{"compound": "BInN₄Sc₂", "space_group": "Cm", "method": "RPBE", "remark": "doubtful: this method may have relaxed the cell to another structure than the given one", "volume [Å³/atom]": 15.1}
{"compound": "Al₄As₃InP₂", "space_group": "R3m", "system": "under uniaxial strain of +1% in the [0001] direction", "method": "PBEsol", "volume [Å³/atom]": 23.0}
{"compound": "LuInTa2O8", "space_group": "P2", "method": "PET-OMat-S+D3(BJ) (machine-learned potential)", "volume [Å³/atom]": 12.4}
{"compound": "BiO₆RuSc₂", "space_group": "R3", "method": "MACE-MPA-0 (machine-learned potential)", "volume [Å³/atom]": 12.9}
{"compound": "elpasolite K2LiScF6", "space_group": "Fm-3m", "system": "at 6 GPa", "method": "LDA", "volume [Å³/atom]": 11.5}
{"compound": "NbWMoSi6", "space_group": "Fmm2", "system": "-2.4% biaxial strain in the (001) plane", "method": "PBEsol", "volume [Å³/atom]": 13.1}
{"compound": "GaAs (gallium arsenide)", "observed": "volume 22.59 Å³/atom (diffraction)", "method": "LDA", "volume [Å³/atom]": 22.1}
{"compound": "Ta2NbAsO10", "space_group": "Amm2", "system": "+1.5% biaxial strain in the (001) plane", "method": "PBE", "volume [Å³/atom]": 16.7}
{"compound": "AlBSc₃", "space_group": "Pm-3m", "system": "P = 6 GPa", "method": "PET-OMat-S (machine-learned potential)", "volume [Å³/atom]": 18.7}
{"compound": "TiW", "space_group": "Cmmm", "system": "under uniaxial strain of +1.5% in the [010] direction", "method": "PBE", "volume [Å³/atom]": 16.2}
{"compound": "O₆PbSr₂Zr", "space_group": "P4/mmm", "method": "PBEsol", "volume [Å³/atom]": 14.6}
{"compound": "ordered Si₀.₅Ge₀.₅", "space_group": "P3m1", "system": "P = 4 GPa", "method": "Tersoff (force field)", "volume [Å³/atom]": 20.4}
{"compound": "MoNbW₂", "space_group": "Cmm2", "method": "PBEsol", "volume [Å³/atom]": 16.0}
{"compound": "AgO₄V₂", "space_group": "I4₁/amd", "system": "ferromagnetic", "method": "PBE", "volume [Å³/atom]": 11.8}
{"compound": "O₈TaV₃", "space_group": "Cmmm", "system": "ε_biax = +1.6% in the (100) plane", "method": "PBEsol", "volume [Å³/atom]": 10.5}
{"compound": "ordered Hf₀.₅Zr₀.₅O₂", "space_group": "Pmmn", "method": "PET-OMAD-S (machine-learned potential)", "volume [Å³/atom]": 11.0}
{"compound": "alpha-CsCl", "space_group": "Pm-3m", "observed": "volume 35.04 Å³/atom (diffraction)", "method": "MACE-MPA-0 (machine-learned potential)", "volume [Å³/atom]": 37.0}
{"compound": "ZrTiMo2Si4", "space_group": "Pmm2", "method": "r2SCAN", "volume [Å³/atom]": 15.8}
{"compound": "HfSSe", "space_group": "P3m1", "system": "ε_biax = -3.6% in the (0001) plane", "method": "PBE+D3(BJ)", "volume [Å³/atom]": 21.5}
{"compound": "1T-platinum diselenide", "observed": "volume 20.18 Å³/atom (diffraction)", "method": "vdW-DF-cx", "volume [Å³/atom]": 20.8}
{"compound": "LiMgAuSn", "space_group": "F-43m", "observed": "volume 16.89 Å³/atom (diffraction)", "method": "PET-OMat-S (machine-learned potential)", "volume [Å³/atom]": 18.6}
{"compound": "Al₃N₄Y", "space_group": "P3m1", "method": "PBE", "volume [Å³/atom]": 12.4}
{"compound": "AlGaNP", "space_group": "P3m1", "method": "PBEsol", "volume [Å³/atom]": 15.5}
{"compound": "CaLiPb₂", "space_group": "F-43m", "method": "PW91", "volume [Å³/atom]": 29.0}
{"compound": "thiospinel tricobalt tetrasulfide", "system": "ε_biax = +2.25% in the (001) plane", "observed": "unstrained Co3S4 (Fd-3m): volume 14.91 Å³/atom (diffraction)", "method": "MACE-MPA-0 (machine-learned potential)", "volume [Å³/atom]": 14.7}
{"compound": "LiNbO₂ (lithium niobite)", "space_group": "P-3m1", "observed": "LiNbO2 (P63/mmc): volume 9.66 Å³/atom (diffraction)", "method": "SevenNet-l3i5 (machine-learned potential)", "volume [Å³/atom]": 10.9}
{"compound": "AlGaHg₂O₄", "space_group": "P-3m1", "method": "MACE-MPA-0 (machine-learned potential)", "volume [Å³/atom]": 13.2}
{"compound": "AlAsBN", "space_group": "P-6m2", "method": "PBEsol+D3", "volume [Å³/atom]": 16.0}
{"compound": "AlCo", "space_group": "R-3m", "method": "PBEsol", "volume [Å³/atom]": 12.0}
{"compound": "AlCGaO", "space_group": "P3m1", "system": "P = 20 GPa", "method": "PET-OMat-S (machine-learned potential)", "volume [Å³/atom]": 10.9}
{"compound": "Mo₂Ta₃", "space_group": "Fmmm", "method": "TPSS", "volume [Å³/atom]": 16.9}
{"compound": "CoGe₇Ni₇Si", "space_group": "Cm", "system": "ε_biax = +2.25% in the (100) plane", "method": "PBEsol", "volume [Å³/atom]": 13.2}